DFT results

SrAgNiP2 (space group I-4m2, no. 119) | DFT-PBEsol | volume per atom 16.9 Å3/atom
rock salt CsH (space group Fm-3m, no. 225) | DFT-PBE | volume per atom 33.3 Å3/atom [experiment: volume = 32.40 Å³/atom (diffraction)]
PdAg4Cd2Zn (space group R-3m, no. 166) | DFT-PBE | volume per atom 17.8 Å3/atom
ordered BiTe0.5Se0.5 (space group P3m1, no. 156) | revPBE+D3(BJ) | volume per atom 30.5 Å3/atom
SrHF (space group F-43m, no. 216), +0.75% biaxial strain in the (001) plane | LAK | volume per atom 16.7 Å3/atom
cubic perovskite SrZrO3 | SevenNet-l3i5+D3(BJ) (machine-learned potential) | volume per atom 14.6 Å3/atom [experiment: SrZrO3 (Pnma): volume = 13.79 Å³/atom (diffraction)]
RbGaCuP2 (space group P-4m2) | PET-MAD-S 1.6 (machine-learned potential) | volume per atom 24.7 Å3/atom
MoAl5 (space group P6322, no. 182), +2% uniaxial strain along [0001] | PET-OMat-S (machine-learned potential) | volume per atom 15.5 Å3/atom [experiment: unstrained MoAl5 (P6322): volume = 15.43 Å³/atom (diffraction)]
Hg3ZnS3Se (space group Pm, no. 6) | DFT-PBEsol | volume per atom 24.7 Å3/atom
Y8O8STe3 (space group P4/mmm) | MACE-MPA-0 (machine-learned potential) | volume per atom 18.7 Å3/atom
CoInCu (space group P3m1) | DFT-PBEsol | volume per atom 14.6 Å3/atom
NdAlGe (space group I41md, no. 109), +2.4% biaxial strain in the (001) plane | DFT (LDA) | volume per atom 21.7 Å3/atom
LiNbO3-type LiTaO3, +1.5% biaxial strain in the (0001) plane | PET-MAD-S 1.6+D3(BJ) (machine-learned potential) | volume per atom 10.6 Å3/atom [experiment: unstrained LiTaO3 (R3c): volume = 10.56 Å³/atom (diffraction)]
Hf2Zr2NbN5 (space group I4/mmm, no. 139), -2% biaxial strain in the (110) plane | PET-OMat-S (machine-learned potential) | volume per atom 11.4 Å3/atom
GeSi5C5Sn (space group R3, no. 146), -1% biaxial strain in the (0001) plane | DFT-PBEsol | volume per atom 12.6 Å3/atom
MgGeSi2N4 (space group I-4, no. 82), at 16 GPa | DFT-PBEsol | volume per atom 10.2 Å3/atom
CdAl11 (space group Amm2, no. 38) | DFT-PBEsol | volume per atom 16.8 Å3/atom
fcc Fe | EAM (force field) | volume per atom 11.9 Å3/atom [experiment: volume = 11.58 Å³/atom (diffraction)]
ordered Hf0.5Ti0.5O2 (space group I-4m2, no. 119) | DFT-PBE | volume per atom 12.8 Å3/atom
AlB3N2P2 (space group R3m, no. 160), at 9 GPa | DFT-PBE | volume per atom 9.7 Å3/atom
SnGe2Se3 (space group Cm, no. 8) | MACE-MPA-0 (machine-learned potential) | volume per atom 25.2 Å3/atom
In3SbTe6 (space group R3m, no. 160) | PBE+D3(BJ) | volume per atom 30.4 Å3/atom
rhombohedral Cr2Se3 | SevenNet-l3i5 (machine-learned potential) | volume per atom 20.6 Å3/atom [experiment: volume = 19.49 Å³/atom (diffraction)]
YAlO3 (space group R32, no. 155) | MACE-MPA-0+D3(BJ) (machine-learned potential) | volume per atom 11.5 Å3/atom [experiment: YAlO3 (P63/mmc): volume = 12.34 Å³/atom (diffraction)]